Computed values

With DFT-PBEsol, we obtain for A15 Nb3Pt (Pm-3n) a density of states within about 0.2 eV of the Fermi level of 1.265 states/eV per atom, a shear modulus (Hill average) of 89.37 GPa, a Young's modulus (Hill average) of 236.7 GPa, an elastic constant C11 of 410.8 GPa, an elastic constant C12 of 131.8 GPa and an elastic constant C44 of 65.82 GPa.

Calculations on Ce2CuRuSi2 (P-4m2) (ε_biax = +0.75% in the (001) plane) with DFT-r2SCAN yield a density of states within about 0.2 eV of the Fermi level of 1.312 states/eV per atom, a spin polarisation near the Fermi level of 52.59 % and a largest spin moment on one atom of 0.950 μB.

With DFT-PBEsol, we obtain for zinc indium selenide (P-42m) a formation energy of -0.56 eV/atom.

With rVV10, we obtain for sulfur (Cmme) (remark: doubtful: it relaxed to a cell whose proportions differ from the given one's by over 8%) a volume of 24.5 Å³/atom. In the lab, S (Fddd) shows a volume of 25.32 Å³/atom (diffraction).

Calculations on Zn2Hf2GeO8 (C2/m) with DFT-r2SCAN yield an electron effective mass of 0.40 m_e.

With DFT-r2SCAN, we obtain for LuSc5Se4Te4 (P-1) a density of states within about 0.4 eV of the Fermi level of 0.452 states/eV per atom.

With MACE-MPA-0 (machine-learned potential), we obtain for ScTaCoZn (P4mm) a bulk modulus of 109 GPa.

With DFT-r2SCAN, we obtain for MgHg2Be2Te5 (R3m) (under 3 GPa pressure) a change in volume of -5.791 %.

With BEEF-vdW, we obtain for Pt4NiAg (P4/mmm) (ferromagnetic) (remark: doubtful: it includes the strain energy of another functional's geometry) a formation energy of -0.01 eV/atom.

With DFT-r2SCAN, we obtain for Cu2SiTe3 (Imm2) a bulk modulus of 58 GPa.

Calculations on Ta3Mo5 (R32) with LAK yield a density of states within about 0.2 eV of the Fermi level of 0.768 states/eV per atom.

With DFT-PBEsol, we obtain for Rh2AlInO8 (P-1) a volume of 10.6 Å³/atom.

Calculations on LaSO (Cmce) (ε_biax = -3.6% in the (010) plane) with DFT-PBEsol yield a volume of 18.0 Å³/atom. As measured, unstrained LaSO (Cmce) has a volume of 19.43 Å³/atom (diffraction).

Calculations on V6SnSi (Pm-3) with DFT-r2SCAN yield a calculated band gap of 0.00 eV.

With DFT-HSE06, we obtain for B-vanadium pentoxide (C2/c) a calculated band gap of 2.54 eV. Measurements on V2O5 (orthorhombic layered (Pmmn)) find an optical gap of 2.3 eV (single crystal, 300 K, transmission EELS).

With DFT-r2SCAN, we obtain for Ge5SSe3Te (R3m) (ordered R3m structure with 14% unlike-atom pairs) an energy relative to the R3m order with 29% unlike pairs of -0.440 meV/atom.